Calculated properties

[rSCAN] Ag3Cr3Se2STe3 (Cm) (remark: doubtful: it includes the strain energy of another functional's geometry): ΔH_mix relative to AgCrSeTe (R3m) and AgCrSTe (R3m) = -3.142 meV/atom
[PBE+D3(BJ)] ordered GaTe0.5Se0.5 (P6_3mc), 2D slab, 3 layers: energy of cleavage = 0.32 J m-2
[DFT-PBEsol] MgAl7 (R-3m), Ag_Mg, 1 in 4: cell length a = 2.869 Å, c lattice constant = 56.03 Å, doped-site bond distance d_avg, averaged over the 12 nearest neighbours = 2.911 Å, relative change in volume per atom = -1.413 %
[vdW-DF] MoSiC2(11-20) (P3m1), 7.8 Å film: N(E) within ~0.2 eV of EF = 0.528 states/eV per atom
[GFN1-xTB (tight binding)] SiC (P-6m2): V/N = 11.7 Å3/atom [experiment: SiC (24-layer polytype, R3m): volume = 10.37 Å³/atom (diffraction)]
[DFT-PBEsol] Ca3VCAs2 (P-6m2): N(E) within ~0.4 eV of EF = 0.610 states/eV per atom, spin polarization near the Fermi level = 26.66 %, maximum local spin moment = 1.934 μB
[SevenNet-0 (machine-learned potential)] Pt3ZnS4O2 (Amm2): V/N = 16.0 Å3/atom
[r2SCAN+rVV10] Hf2Ti4C3N3 (Cm) (remark: doubtful: it includes the strain energy of another functional's geometry): formation energy from the elements = -1.59 eV per atom
[MEAM (force field)] hexagonal close-packed Rh(10-11), 6.2 Å film: specific surface energy = 2.75 J m-2
[DFT-PBE] Li2PbGeSe4 (I-4), Sb_Pb, 1 in 4 (remark: doubtful: it includes the strain energy of another functional's geometry): energy of substitution = 1.38 eV
[DFT-PBEsol] Na3MnCAsO7 (P2_1/m): magnetic moment = 0.38 Bohr magnetons per atom
[DFT-PBE] YNbO4(100) (P2_1), 15.3 Å film: ionization energy = 6.58 eV
[AM05] Al3Ni2(0001) (R-3m), 9.9 Å film: N(E) within ~0.2 eV of EF = 0.467 states/eV per atom
[DFT-r2SCAN] PtNiSi2 (P4mm), Ag_Pt, 1 in 8: energy of substitution = 2.59 eV
[DFT-PBEsol] NaCl-type KI(001), 7.0 Å film: ionization energy = 5.81 eV [experiment: KI (Fm-3m): ionisation energy = 7.19 eV (photoelectric threshold)]
[DFT-PBE] CoNiSi4 (P4/mmm), Ag_Ni, 1 in 4: cell length a = 3.851 Å, c lattice constant = 5.480 Å, doped-site bond distance d_avg, averaged over the 8 nearest neighbours = 2.511 Å, relative change in volume per atom = 4.238 %
[DFT (LDA)] ZrMoIr2Si2 (Pmc2_1): calculated band gap = 0.00 eV
[r2SCAN+D3(BJ)] ordered Ga0.5Al0.5Te (P3m1): formation energy from the elements = -0.43 eV per atom
[DFT-PBE] YSc2InN4(100) (I-4m2), 4.6 Å film: ionization energy = 3.56 eV
[DFT-PBEsol] Al4GeO8(001) (C2/m), 7.6 Å film: calculated minimum direct band gap = 1.819 eV
[DFT-PBE] ordered Sc0.5Al0.5N(11-20) (R-3m), 6.1 Å film: average nearest-neighbor distance ⟨dNN⟩ = 1.975 Å, geometric slab thickness excluding atomic radii = 4.668 Å, shortest nearest-neighbor distance = 1.904 Å
[PBE+D3(BJ)] RuFeCTe (Pmn2_1): N(E) within ~0.2 eV of EF = 0.862 states/eV per atom, spin polarization near the Fermi level = -31.15 %, maximum local spin moment = 1.295 μB
[rev-vdW-DF2] RhAl3 (P4/mmm), Au_Rh, 1 in 8 (remark: doubtful: it includes the strain energy of another functional's geometry): energy of substitution = 1.26 eV
[DFT-HSE06] ordered Ba0.5Sr0.5Si2 (C222_1) (remark: doubtful: it includes the strain energy of another functional's geometry): ΔH_mix relative to BaSi2 (P4332) and SrSi2 (P4332) = 2.339 meV/atom